Simulation summary

According to r²SCAN0, trigonal CdH2O2 (space group P-3m1) (-1.6% biaxial strain in the (0001) plane) has a calculated minimum direct energy gap of 4.824 eV. According to PBE+SOC, AlB2-type B2Nb (space group P6/mmm) (+2% biaxial strain in the (11-20) plane) has an electronic density of states near the Fermi level (within about 0.2 eV) of 0.361 states/eV per atom and a mean carrier speed at the Fermi energy of 7.887 10⁵ m/s. At the PBEsol level, rhombohedral HNSr2 (space group R-3m) (+2.4% uniaxial strain along [11-20]) shows a bulk modulus K of 42 GPa. At the PBEsol level, AlB2-type B2Ta (space group P6/mmm) shows a bulk modulus K of 320 GPa. In experiments on it, the bulk modulus is 336.3 GPa (AlB2-type hexagonal, powder, equation of state from high-pressure X-ray diffraction). According to r²SCAN, trigonal C3HfTa2 (space group P-3m1) (remark: without LO-TO splitting) has a highest phonon wavenumber at q = 0 (without LO–TO splitting) of 656 cm^-1. At the PBEsol level, α-CoNaO2 (remark: without LO-TO splitting) shows a highest phonon wavenumber at q = 0 (without LO–TO splitting) of 577 cm^-1. Measurements on it find a highest zone-centre phonon of 586.4 cm⁻¹ (alpha, three-layer hexagonal cell, powder, 300 K, Raman). According to PBE, tetragonal Al2AsSb (space group P-4m2) (+1% biaxial strain in the (001) plane) (remark: without LO-TO splitting) has a highest phonon wavenumber at q = 0 (without LO–TO splitting) of 347 cm^-1. At the HSE06@PBE level, tetragonal CsNaS (space group P4/nmm) (at 1.5 GPa) shows a calculated minimum direct energy gap of 3.783 eV. At the PBEsol level, rocksalt SeY (space group Fm-3m) (-1% biaxial strain in the (001) plane) shows a phonon contribution to the basal-plane electrical resistivity at 300 K of 25.55 μΩ-cm, a ρ_ph(300 K) along c of 30.27 μΩ-cm, a λ_ep of 0.743 and an electronic mean free path at T = 300 K of 3.967 nm. At the PBEsol level, cubic B3N4Sb (space group P-43m) shows an atomic volume of 8.3 Å³/atom. According to PBEsol, orthorhombic OsSe2 (space group Pnnm) (remark: without LO-TO splitting) has a highest phonon wavenumber at q = 0 (without LO–TO splitting) of 309 cm^-1. According to PBEsol, Pt (space group Fm-3m) has an electrical resistivity at 300 K of 8.3 μΩ-cm. Experiment gives it a resistivity of 10.7 μΩ cm (bulk value). At the PBEsol level, tetragonal C3Nb2W2 (space group I4/mmm) shows an atomic volume of 11.8 Å³/atom. According to HSE06@PBE, rhombohedral LiNO3 (space group R-3c) (+1.6% biaxial strain in the (0001) plane) has a calculated minimum direct energy gap of 5.596 eV. At the PBEsol level, rutile GeO2 (space group P42/mnm) (at 6 GPa) shows a (V − V_0)/V_0 of -2.480 %. According to PBEsol, face-centered cubic Rh (at 5 GPa) has an elastic stiffness c44 of 225.6 GPa, a Hill-averaged Poisson ratio of 0.259, a longitudinal sound speed in the polycrystalline material of 6.663 km s⁻¹, a speed of sound (shear waves, polycrystal) of 3.799 km s⁻¹ and a Debye characteristic temperature from elastic data of 530.3 K. In the lab, Rh (Fm-3m) at ambient pressure shows a C44 of 184.1 GPa (single crystal, 300 K), a longitudinal speed of sound of 6190 m/s, a transverse speed of sound of 3470 m/s and a Debye temperature of 480 K (compiled low-temperature limit). In the lab, Rh (fcc, Fm-3m) at ambient pressure shows a Poisson's ratio of 0.26 (298 K, annealed).